Computed values

* SrPdGa2 (R-3m), (11-20) slab, 4.3 Å slab: DFT-PBEsol calculated E_g 0.00 eV
* Cu3Ag4AuAl (Cm): DFT-HSE06 calculated E_g 0.00 eV
* CoPt, (001) film, about 7 Å thick, with Ni for the outermost Pt: DFT-HSE06 calculated E_g 0.00 eV
* Ag4Al3 (Immm), (100) slab, 6.1 Å slab: DFT-HSE06 calculated E_g 0.00 eV
* CsHgBrI2 (P21/m), (001) surface, 8.2 Å film: DFT-HSE06 calculated E_g 3.44 eV
* TaCo (P63/mmc), (10-10) slab, 4.3 Å slab: DFT-HSE06 calculated E_g 0.00 eV
* Ti3Fe2Ga (P4/mmm), (101) slab, 8.3 Å slab: mBEEF calculated E_g 0.00 eV
* Pb3SnTe3S (Cm): DFT-HSE06 calculated E_g 0.93 eV
* Hg4SSe3 (Amm2): DFT-HSE06 calculated E_g 0.00 eV
* In4AlAsSb4 (Cm): DFT-PBEsol calculated E_g 0.00 eV
* RbBaBr3 (Pmmn), (100) surface, 4.9 Å film: DFT-HSE06 calculated E_g 5.15 eV
* MnCo (Pmma), (100) slab, 9.7 Å slab: DFT-HSE06 calculated E_g 0.00 eV
* Au6AgSn8 (R-3), (0001) surface, 12.5 Å film: DFT-HSE06 calculated E_g 0.00 eV
* Rh6NiPt (Cmmm): DFT-HSE06 calculated E_g 0.00 eV
* Pd3In2As (Cmc21): DFT-HSE06 calculated E_g 0.00 eV
* AgAlO2 (Pna21), (100) surface, 8.0 Å film: HISS+SOC calculated E_g 2.89 eV; vs experiment: bulk AgAlO2 (Pna21): band gap 2.95 eV (powder)
* WPtAu (P4/nmm), (101) slab, 8.1 Å slab: DFT-HSE06 calculated E_g 0.00 eV
* MgYRh4Sb2 (R-3m): SOGGA calculated E_g 0.00 eV
* Ba2CaB2Se2S4 (P-1): GLLB-SC calculated E_g 3.79 eV
* MgTeMoO6 (P21212): DFT-HSE06 calculated E_g 4.19 eV
* ordered Mg0.4Cd0.4Zn0.2S (Imm2): HSE12s+SOC calculated E_g 3.14 eV
* rubidium copper trichloride (RbCuCl3) (I4/mmm), (100) slab, 6.8 Å slab: HISS calculated E_g 1.07 eV
* Ba3In2O4S2 (I4/mmm), (101) surface, 12.7 Å film: optPBE-vdW calculated E_g 0.45 eV
* Ti6CuTe2, (10-10)-oriented film, ~12 Å thick, indexed on the ordered crystal's axes, outermost Ti replaced by Hf: DFT (LDA) calculated E_g 0.00 eV